First-principles data

mTASK predicts that Hf$_{2}$TiSiC$_{4}$ (P3m1) has a m$_{e}$* of 0.55 m_e.
DFT (LDA) gives CdZn4O5 (I4/mmm) a DOS near E$_{F}$ (about ±0.2 eV) of 0.020 states/eV per atom.
SevenNet-l3i5 (machine-learned potential) predicts that rock-salt InN (Fm-3m) (+1.5% uniaxial strain along [110]) (remark: without LO-TO splitting) has a top zone-centre optical mode of 288 1/cm. Measurements on InN (F-43m) find a highest zone-centre phonon of 457 cm⁻¹ (film, Raman scattering).
PET-MAD-S 1.6 (machine-learned potential) gives antiperovskite AuCa₃N (uniaxial [001] strain of -1.2%) a strain energy per atom of 1.016 meV atom⁻¹ and an applied uniaxial stress (σ > 0 for tension) of -1.218 GPa.
DFT-PBEsol gives Ir2InAl (P4/mmm) (remark: without LO-TO splitting) a top zone-centre optical mode of 357 1/cm.
MS-PBEl predicts that WRuN$_{2}$ (P3m1) has a ρλ perpendicular to the c-axis of 10.10 10⁻¹⁶ Ω m² and an out-of-plane (c-axis) ρλ product of 9.275 10⁻¹⁶ Ω m².
DFT (r2SCAN) predicts that HfSnO4 (P-421m) (remark: without LO-TO splitting) has a top zone-centre optical mode of 782 1/cm.
optPBE-vdW gives ordered Hf$_{0.5}$Zr$_{0.5}$SeTe (Cm) (-1.5% biaxial strain in the (100) plane) a theoretical band gap E$_{g}$ of 0.00 eV.